Simulation summary

Task: estimate the PBEsol result for Sr4SnTe5 [I4/mmm, #139] (ε_[001] = +1.5%, uniaxial).
Answer: cell volume per atom 35.6 A^3/atom

Task: estimate the SevenNet-0 (machine-learned potential) result for InGa2AlSb2As2 [Cm, #8].
Answer: cell volume per atom 28.2 A^3/atom

Q: What does SOGGA give for In2Ga3NAs4 [R3m, #160]?
A: The cell volume per atom is 21.9 A^3/atom.

Q: What does HISS give for BaAg5 [F-43m, #216]?
A: The cell volume per atom is 22.7 A^3/atom.
As measured, BaAg5 (P6/mmm) has a volume of 22.42 Å³/atom (diffraction).

Q: What does optB88-vdW give for LiGaSeS [I2_12_12_1, #24] (+1.5% isotropic strain within the (001) plane)?
A: The cell volume per atom is 22.3 A^3/atom.

Q: What does BEEF-vdW give for In3Sn [Pm-3m]?
A: The cell volume per atom is 29.0 A^3/atom.

Q: What does r2SCAN+SOC give for Na2AlGaSe4 [I-42m, #121]?
A: The cell volume per atom is 23.1 A^3/atom.

Task: estimate the rVV10 result for Ti2HgCl4 [C2/m, #12] (at 1 GPa).
Answer: cell volume per atom 23.6 A^3/atom

Q: What does MACE-MPA-0 (machine-learned potential) give for Mg2Y3Hf [P4/mmm, #123]?
A: The cell volume per atom is 27.4 A^3/atom.

Task: estimate the r2SCAN result for Ge5Si3 [Cm, #8].
Answer: cell volume per atom 21.7 A^3/atom

Task: estimate the r2SCAN result for Cd6ZnS2Se5 [R3m, #160].
Answer: cell volume per atom 26.9 A^3/atom

Q: What does r2SCAN+rVV10 give for TiNi (nickel titanium) [P4/nmm, #129]?
A: The cell volume per atom is 13.3 A^3/atom.
Experiment gives TiNi (P21/m) a volume of 13.70 Å³/atom (diffraction).

Task: estimate the rev-vdW-DF2 result for Nb2Al [I4/mmm, #139].
Answer: cell volume per atom 17.5 A^3/atom

Q: What does PET-OMAD-S+D3(BJ) (machine-learned potential) give for CuNbO3 [C2/m, #12] (+2.4% isotropic strain within the (001) plane)?
A: The cell volume per atom is 13.3 A^3/atom.
Experiment gives unstrained CuNbO3 (C2/m) a volume of 13.54 Å³/atom (diffraction).

Task: estimate the LDA result for RbKTeSe [P3m1, #156].
Answer: cell volume per atom 36.3 A^3/atom

Task: estimate the PBEsol result for TlAlPAs [R3m, #160].
Answer: cell volume per atom 24.9 A^3/atom

Q: What does r2SCAN give for Cu2In [Fd-3m, #227]?
A: The cell volume per atom is 14.6 A^3/atom.

Q: What does PBEsol give for Hg6S5Se [P31m, #157] (remark: doubtful: two programs disagree under PBEsol)?
A: The cell volume per atom is 25.9 A^3/atom.

Q: What does BLYP give for Ba2HgBiSb [P2_1/m, #11]?
A: The cell volume per atom is 42.2 A^3/atom.

Q: What does r2SCAN give for RuCo2Ag [P3m1, #156]?
A: The cell volume per atom is 13.2 A^3/atom.

Task: estimate the optPBE-vdW result for HfTa2S5Se [P3m1, #156].
Answer: cell volume per atom 21.7 A^3/atom

Task: estimate the PET-MAD-S 1.6+D3(BJ) (machine-learned potential) result for AgCNS [C2/c, #15].
Answer: cell volume per atom 17.6 A^3/atom
Experiment gives it a volume of 17.71 Å³/atom (diffraction).

Task: estimate the PET-OMat-S (machine-learned potential) result for Rh6Cu3Sn2Si [Immm].
Answer: cell volume per atom 14.2 A^3/atom

Q: What does PBEsol give for Cd4SSe3 [Pm, #6] (+1.6% isotropic strain within the (001) plane)?
A: The cell volume per atom is 27.6 A^3/atom.